First-principles data

r2SCAN run on tetragonal Tl₄InBr₅ (110) [I4/m], 22.0 Å slab finished: ionization potential = 5.03 eV
r2SCAN run on tetragonal Sr₂TeH₂ (100) [I4/mmm], 8.2 Å slab finished: ionization potential = 2.55 eV
LDA run on tetragonal Ga₂S₂Te [I4₁md] finished: theoretical widest gap in the density of states around EF = 1.955 eV, theoretical energy separation between the highest filled and lowest empty states = 1.955 eV
r2SCAN run on cubic MgScGa (110) [F4̄3m], 6.8 Å slab finished: surface energy σ = 1.18 J m⁻²
HSE06 run on hexagonal MgCuP [P6₃mc] (remark: doubtful: it includes the strain energy of another functional's geometry) finished: E_form = -0.48 eV/atom
HISS run on tetragonal YCu₄Zn₂ (100) [I4/mmm], 12.7 Å slab finished: theoretical energy band gap = 0.00 eV
PET-OMAD-S (machine-learned potential) run on rhombohedral Sc₄Ru₂GaSn [R3̄m], neutral Sc antisite on the Ga site (ScGa), 32-atom supercell, referenced to the pure elements finished: energy of formation = 1.69 eV
r2SCAN+rVV10 run on rhombohedral LaFeO₃ [R3̄c], substitutional Ca impurity at the La site (CaLa), x_Ca = 12.5% finished: DOS near EF (about ±0.4 eV) = 0.238 states/eV per atom, spin polarization near the Fermi level = -15.00 %, M_tot per cell = 37.61 μ_B, maximum spin magnetic moment on a single atom = 3.886 μ_B
PBEsol run on monoclinic AgP₃O₈ (110) [C2/m], 4.1 Å slab finished: electron affinity χ = 3.83 eV
PBEsol run on Be2Zn2TeS3 [Cm] finished: cell volume per atom = 18.5 Å3/atom
PET-OMAD-S (machine-learned potential) run on orthorhombic Hf₂Zr₂NbN₅ [Imm2] finished: E_form = -1.80 eV/atom
r2SCAN+rVV10 run on orthorhombic Al₃PAsSb [C222₁], substitutional Sn impurity at the Al site (SnAl) (next to 2 P and 2 Sb), sublattice concentration 1/12 (remark: doubtful: it includes the strain energy of another functional's geometry) finished: substitution energy E_sub = 1.72 eV
PET-OMat-S (machine-learned potential) run on Ag2Al2SSe3 [C2] finished: polycrystalline shear modulus in the Voigt-Reuss-Hill approximation = 17.96 GPa, aggregate Young's modulus Y (VRH) = 48.50 GPa, Poisson's ratio (Hill) = 0.350, polycrystalline longitudinal sound velocity = 4.112 km/s, shear sound speed (polycrystalline) = 1.975 km/s, θD^el = 228.3 K
PBEsol run on tetragonal RhCo (110) [P4/mmm], 9.2 Å slab finished: electron work function = 4.94 eV
vdW-DF3-opt2 run on hexagonal Y₃Ni₂CuAl₃ (101̄0) [P6̄2m], 12.1 Å slab (remark: doubtful: it includes the strain energy of another functional's geometry) finished: surface energy σ = 1.70 J m⁻²
r2SCAN+rVV10 run on monoclinic Na₂Li₂PtO₄ [Cm] finished: E_form = -1.38 eV/atom
r2SCAN+D3(BJ) run on monoclinic HfNbS₂Te₂ [P2/m], 2D sheet, 1 monolayer finished: avg. NN distance rNN = 2.609 Å, separation of the outermost nuclei along the surface normal = 3.830 Å, lattice constant a = 3.586 Å, unit cell dimension b = 6.344 Å
AM05 run on monoclinic ordered Ba₁.₅Sr₁.₅Sn₀.₅Ge₁.₅Pb [C2] (remark: doubtful: it includes the strain energy of another functional's geometry) finished: E_form = -0.66 eV/atom
PET-OMAD-S (machine-learned potential) run on BaSr2In3Sn3H3 [R3] finished: cell volume per atom = 24.4 Å3/atom
r2SCAN run on trigonal Ta₄Al₂CN [P3̄m1], neutral N self-interstitial (Nᵢ), 32-atom supercell, referenced to the pure elements finished: energy of formation = -1.39 eV
BEEF-vdW run on HfTaSi, thin (100)-oriented layer, ~11 Å thick, indexed on the ordered crystal's axes finished: DOS near EF (about ±0.2 eV) = 0.711 states/eV per atom
r2SCAN run on hexagonal CeBr₃ (101̄0) [P6₃/m], 13.8 Å slab finished: net magnetization = 0.25 μB/atom
r2SCAN run on monoclinic MgZn₂O₃ [Pm], substitutional Hg impurity at the Zn site (HgZn) (site 4 of 4), sublattice concentration 1/16 finished: theoretical widest gap in the density of states around EF = 1.529 eV, theoretical energy separation between the highest filled and lowest empty states = 1.529 eV; vs experiment: MgZn2O3 (alloy, P63mc): band gap = 3.99 eV (film, optical transmission)
HSE06 run on tetragonal SrLaRu₂Ge₂ [P4mm], neutral Ru vacancy (VRu), 24-atom supercell, referenced to the pure elements (remark: doubtful: it includes the strain energy of another functional's geometry) finished: energy of formation = 1.70 eV